Simulation summary

compound	symmetry	system	method	remark	theoretical band-gap energy [eV]	measured
GeSi2	Imma	-0.5% uniaxial strain along [010]	TASK	-	0.88	-
1T-GeI2	-	+1.5% (0001) biaxial strain, out-of-plane dimension fixed	HISS	-	2.84	unstrained GeI2 (P-3m1): band gap 2.59 eV (optical measurement)
MgBeSe2	I-42d	-	hybrid DFT (HSE06)	-	3.67	-
Ag4InSn	Amm2	-	DFT (r2SCAN)	-	0.00	-
AlPdZr	Imma	-	PBEsol+DMFT	-	0.00	-
ReTaS2Se2	P3m1	-	r²SCAN+D3(BJ)	-	0.00	-
Al3GaP2Sb2	P-4m2	uniaxial [001] strain of -1%	r²SCAN+D4+SOC	-	0.89	-
FeCuC5N6O	I4mm	-2.4% biaxial strain in the (001) plane	hybrid DFT (HSE06)	-	3.83	-
CdI2-type VI2	-	-	PBEsol+DMFT	-	2.60	-
Cd2Ge2AsP3	C2	uniaxial [100] strain of +1%	DD-r²SCANH	-	1.33	-
GeAs2	Pa-3	-	DFT-LDA	-	0.00	GeAs2 (orthorhombic GeAs2 type, Pbam): band gap 1.06 eV
InO	I4/mmm	-	HISS	-	2.41	-
Hg2Zn3CdS5Se	Cm	+2.4% biaxial strain parallel to (001)	hybrid DFT (HSE06)	-	1.37	-
HgPtF6	R-3	-	B3LYP+SOC	-	3.87	-
SrSeS	Cmcm	lattice parameters set to BaSeS values	HSEsol	-	1.84	-
PdGe	R-3m	-	PBEsol+DMFT	-	0.00	-
Sn4N4At3Br	Fmm2	-	HSE06+D3(BJ)	-	0.92	-
W8SiGe3	P422	-	hybrid DFT (HSE06)	-	0.00	-
BaTe3	P-421m	-	PBE0	doubtful: the result may owe much to the strain of another method's geometry	1.93	-
alpha-RbN3	I4/mcm	-	M11	-	10.19	-
ScSbSe3	P21/m	-	DFT (r2SCAN)	-	0.78	-
RhNiAl2	Cm	-	hybrid DFT (HSE06)	-	0.00	-
In2GaBP4	Amm2	-	r²SCAN+D4	-	0.52	-
Ca4SeTe3	Cmmm	uniaxial [010] strain of +3%	DFT (r2SCAN)	-	2.00	-